crystal & space group & system & method & remark & result & experiment \\
\hline
Pd3CoGe2 & Amm2 & - & PET-OMat-S (machine-learned potential) & without LO-TO splitting & highest phonon wavenumber at q = 0 (without LO–TO splitting) 223 cm⁻¹ & - \\
ZrAl2PbO6 & I-42m & - & PBE & - & calculated minimum direct energy gap 2.909 eV & - \\
W2Ta3C5 & R-3m & - & r2SCAN & - & a-axis length 3.131 angstrom; cell parameter along the c axis 38.37 angstrom; ρ_calc 14.85 g/cm^3; average distance from each atom to its closest neighbor 2.202 angstrom; smallest first-neighbour distance of tantalum 2.220 angstrom; distance from Ta to its farthest first-shell neighbor 2.231 angstrom & - \\
ZnSiO3 & R32 & - & PBE+D3 & - & me* 0.32 m_0 & - \\
AlGaScN3 & I4mm & -1% (001) biaxial strain & revPBE & doubtful & me* 0.28 m_0 & - \\
WMoN2 & P3m1 & - & PBE & without LO-TO splitting & highest phonon wavenumber at q = 0 (without LO–TO splitting) 704 cm⁻¹ & - \\
TaNaO3 & R3c & - & PBEsol & - & cell volume per atom 11.9 Å3/atom & TaNaO3 (Pnma): volume 12.54 Å³/atom (diffraction) \\
Cr2Ti7K2O19 & C2/m & - & PBE+U & - & maximum local spin moment 2.210 μB & - \\
SrSc2TiO6 & P4/mmm & - & PBEsol & doubtful: the gap is so narrow that the bands may be inverted & me* 1.08 m_0 & - \\
BaCu3O4 & Cmmm & +2% biaxial strain in the (001) plane & LDA & doubtful & strain energy per atom 12.68 meV atom⁻¹ & - \\
Ti3Nb2Ru5 & P2/m & - & SCAN & - & DOS near EF (about ±0.2 eV) 0.627 states/eV per atom & - \\
AlGaIn2P4 & R3m & same cell size and shape as In2GaAlAs4 & r²SCANh & - & calculated VBM–CBM gap 1.30 eV & unstrained Al0.25Ga0.25In0.5P (alloy, F-43m): band gap 2.25 eV (disordered alloy, at direct-indirect crossover composition) \\
cubic spinel Co2NiO4 & - & - & r2SCAN & - & DOS near EF (about ±0.4 eV) 0.409 states/eV per atom; DOS spin polarization near EF -99.22 %; maximum local spin moment 1.504 μB & - \\
Co2NiPt & C2/m & - & WC & - & calculated VBM–CBM gap 0.00 eV & - \\
Pb3C2Ge & P3m1 & - & PBEsol & - & DOS near EF (about ±0.2 eV) 0.218 states/eV per atom & - \\
Ni2Ti2GeSi & P21/m & +0.5% (010) biaxial strain & PET-OMat-S (machine-learned potential) & - & cell volume per atom 13.6 Å3/atom & - \\
Al4Ti8CN3 & P-3m1 & +1% (0001) biaxial strain & CHGNet 0.3.0 (machine-learned potential) & - & cell volume per atom 13.6 Å3/atom & - \\
CuSrN & P63/mmc & - & r2SCAN & - & Hill shear modulus 49.47 GPa; VRH-averaged elastic modulus E 126.5 GPa; elastic stiffness coefficient c11 171.4 GPa; elastic stiffness coefficient c12 84.82 GPa; elastic stiffness coefficient c13 48.36 GPa; elastic stiffness coefficient c33 156.7 GPa & - \\
D022 Al3Nb & - & - & LDA & - & cell volume per atom 15.3 Å3/atom & - \\
NiCoFe2 & I-4m2 & -1.2% strain applied along the [110] axis & PET-OMat-S (machine-learned potential) & - & strain energy per atom 1.217 meV atom⁻¹; tension-positive uniaxial stress -2.877 GPa & - \\
SnGe7 & P3m1 & +1.5% (0001) biaxial strain & PBEsol & - & a-axis length 4.148 angstrom; cell parameter along the c axis 13.31 angstrom; ρ_calc 5.248 g/cm^3; average distance from each atom to its closest neighbor 2.486 angstrom; smallest first-neighbour distance of germanium 2.446 angstrom; distance from Ge to its farthest first-shell neighbor 2.658 angstrom & - \\
ZnMgGe2O6 & R3 & +2.4% strain applied along the [11-20] axis & LDA & doubtful & hole effective mass mh* harmonically averaged over directions 2.362 m_0 & - \\
GeSe & - & 2D slab, uniaxially strained by +0.75% along a shortest lattice vector & PBEsol & - & strain energy per atom 0.260 meV atom⁻¹; uniaxial stress (tension positive) 0.300 N/m & - \\
YScNb2O8 & P2 & +1.5% biaxial strain in the (001) plane, other dimensions held & PBEsol & - & average distance from each atom to its closest neighbor 1.959 angstrom; smallest first-neighbour distance of yttrium 2.220 angstrom; distance from Y to its farthest first-shell neighbor 2.644 angstrom & - \\